First-principles data

Within MACE-MPA-0 (machine-learned potential), InN2Y (P3m1) is found to have an enthalpy of formation of -0.7 eV/atom. Within rSCAN, SnMoSSe3 (P3m1) (remark: doubtful: it includes the strain energy of another functional's geometry) is found to have an enthalpy of formation of -0.4 eV/atom. GeHfO6Si (P2) was studied in r2SCAN (remark: doubtful), where its directionally averaged hole effective mass (harmonic mean) equals 2.578 m0. Within LDA, O9Pb3SnTi2 (Cm) (-0.5% uniaxial strain along [010]) is found to have a lattice constant b of 5.527 Å. delafossite CuO2Sc (R-3m) (at 4.5 GPa) was studied in PBEsol, where its average volume per atom equals 12 A^3/atom. Experiment gives CuO2Sc (R-3m) at ambient pressure a volume of 12.75 Å³/atom (diffraction). Within PBEsol+D3, LiF (Fm-3m) (-0.5% uniaxial strain along [001]) is found to have an average volume per atom of 8 A^3/atom. In the lab, unstrained LiF (Fm-3m) shows a volume of 8.17 Å³/atom (diffraction). ordered Mg0.5Zn0.5SiO3 (Cm) was studied in PET-OMat-S (machine-learned potential), where its average volume per atom equals 11 A^3/atom. C6Nb3Si2Ti (P3m1) was studied in PBE, where its calculated band gap equals 0.0 eV. Within PBEsol, Sn2TeS (P4/mmm) (on the lattice of Pb2TeS) is found to have a lowest zone-centre optic mode frequency (negative when imaginary) of -123.7 cm-1. Within PBEsol, Li4Fe4PAs3 (Amm2) is found to have a DOS within ~0.4 eV of E_F of 0.570 states/eV per atom, a spin polarisation in the vicinity of the Fermi level of -21.47 % and a maximum site-projected spin moment of 0.473 μ_B. Within GW (G0W0@PBE), MgGeO2 (P4mm) is found to have a calculated direct gap E_g,dir of 3.285 eV. Within LDA, Sr2PbSnO6 (I4/m) is found to have an enthalpy of formation of -2.4 eV/atom.